## Ag4HgRh2Si (R3m)
PET-OMAD-S (machine-learned potential) results
volume: 15.6 Å³/atom

## Al3Ni (R-3m)
GGA-PBEsol results
volume: 14.2 Å³/atom

## WZ AsIn
r²SCAN results
volume: 28.5 Å³/atom
experiment: AsIn (F-43m): volume = 27.79 Å³/atom (diffraction)

## MnTe (P63/mmc), -1% biaxial strain in the (0001) plane
CHGNet 0.3.0 (machine-learned potential) results
volume: 22.6 Å³/atom
experiment: unstrained MnTe (Fm-3m): volume = 26.73 Å³/atom (diffraction)

## CdPb3Sn2Te6 (Amm2), -2% isotropic strain within the (100) plane
GGA-PBE results
volume: 32.2 Å³/atom

## Mo7W (Im-3m), -2% uniaxial strain along [001]
GGA-PBEsol results
volume: 15.2 Å³/atom

## spinel Co2O4Si, +1% isotropic strain within the (001) plane
PET-OMat-S (machine-learned potential) results
volume: 9.9 Å³/atom
experiment: unstrained Co2O4Si (Pnma): volume = 10.51 Å³/atom (55 K, diffraction)

## FeRuV2 (P4/mmm), +0.8% isotropic strain within the (100) plane
RPBE results
volume: 13.4 Å³/atom

## BaO3Ti (Amm2)
SevenNet-0 (machine-learned potential) results
volume: 13.6 Å³/atom
experiment: volume = 12.85 Å³/atom (diffraction)

## AuCuTe2 (R-3m)
WC results
volume: 21.8 Å³/atom

## AlN3Sc2 (I4/mmm)
GGA-PBE results
volume: 10.7 Å³/atom

## NiPt2V (P21/m)
GGA-PBE results
volume: 13.8 Å³/atom

## CVW (Pmn21), -1.6% [100] uniaxial strain
GGA-PBE results
volume: 11.7 Å³/atom

## Al3LaO12Sr3Ta (Amm2), +1.6% [100] uniaxial strain
GGA-PBEsol results
volume: 11.5 Å³/atom

## Ge-II
LDA results
volume: 18.2 Å³/atom
experiment: Ge (Fd-3m): volume = 22.63 Å³/atom (298 K, diffraction)

## Ag2PdSn (Pm), -2% uniaxial strain along [001]
GGA-PBE results
volume: 18.4 Å³/atom

## Mg5O7Zn2 (I4/mmm), -1.2% [001] uniaxial strain
GGA-PBE results
volume: 9.7 Å³/atom

## O8SiSn3 (Cmmm)
GGA-PBE results
volume: 11.3 Å³/atom

## 1T-S2Sn
LDA results
volume: 21.4 Å³/atom

## CuO5Se2 (C2/c), +1.5% isotropic strain within the (010) plane
r²SCAN+D3(BJ) results
remark: not the ground state
volume: 13.8 Å³/atom
experiment: unstrained CuO5Se2 (C2/c): volume = 13.97 Å³/atom (292 K, diffraction)

## InKS2 (R-3m)
GGA-PBEsol results
volume: 23.5 Å³/atom
experiment: InKS2 (C2/c): volume = 27.91 Å³/atom (diffraction)

## CaSiSr (Pnma), +1% isotropic strain within the (001) plane
GGA-PBEsol results
volume: 29.7 Å³/atom
experiment: unstrained CaSiSr (Pnma): volume = 30.63 Å³/atom (diffraction)

## LiNaS2 (P3m1), +0.5% isotropic strain within the (0001) plane
GGA-PBE results
volume: 20.1 Å³/atom

## GeSi5 (Cmc21)
rSCAN results
volume: 22.0 Å³/atom

## As5Ga4In2Sb (P3m1), -1% [11-20] uniaxial strain
GGA-PBE results
volume: 27.1 Å³/atom

## AsFRh (P3m1), pressure: 2 GPa
rev-vdW-DF2 results
volume: 15.6 Å³/atom

## Ge5Si (P-3m1)
Tersoff (force field) results
volume: 22.2 Å³/atom

## C15 Au2Na, pressure: 2.5 GPa
PET-MAD-S 1.6 (machine-learned potential) results
volume: 19.7 Å³/atom
experiment: Au2Na (Fd-3m) at ambient pressure: volume = 20.16 Å³/atom (diffraction)

## Hg5S2Se2Te (I-4m2)
PET-OMAD-S+D3(BJ) (machine-learned potential) results
volume: 27.5 Å³/atom

## C3Hf2N2NbZr2 (Imm2), -1.5% isotropic strain within the (100) plane
r²SCAN results
volume: 11.8 Å³/atom

## Ge3O8Si (C2/m), +2% [001] uniaxial strain
rigid-ion Morse (force field) results
volume: 9.2 Å³/atom

## Ba2FeNbO6 (P4/mmm), -3% isotropic strain within the (001) plane
PET-OMat-S (machine-learned potential) results
remark: not the ground state
volume: 13.5 Å³/atom